DFT-PBEsol run on CsSrBr3 (space group Pm-3m), on the lattice of CsCaBr3 (remark: without LO-TO splitting) finished: top optical phonon = 235 cm-1
DFT-PBEsol run on Al2InN6Sc3 (space group Cm, #8), under biaxial strain of -1.5% in the (001) plane (remark: without LO-TO splitting) finished: top optical phonon = 721 cm-1
DFT-PBE run on SrCaHf2O6 (space group P4/mmm) (remark: without LO-TO splitting) finished: top optical phonon = 801 cm-1
DFT-PBEsol run on GeSi3 (space group Pmn21, #31), under biaxial strain of +1.5% in the (001) plane (remark: without LO-TO splitting) finished: top optical phonon = 481 cm-1; vs lab value: Si0.75Ge0.25 (diamond-type random alloy, Fd-3m): highest zone-centre phonon = 502 cm⁻¹ (film, 300 K, Raman scattering)
PET-MAD-S 1.6 (machine-learned potential) run on CdMg2O4Zn (space group P4/mmm, #123), under 6 GPa (remark: without LO-TO splitting) finished: top optical phonon = 612 cm-1
BLYP run on LaAuAl3 (space group I4mm), at 6 GPa (remark: without LO-TO splitting) finished: top optical phonon = 353 cm-1
MACE-MPA-0 (machine-learned potential) run on Cr2Hf3N5 (space group R-3m, #166) (remark: without LO-TO splitting) finished: top optical phonon = 477 cm-1
PET-OMat-S (machine-learned potential) run on AuSeSnTe (space group R3m, #160) (remark: without LO-TO splitting) finished: top optical phonon = 133 cm-1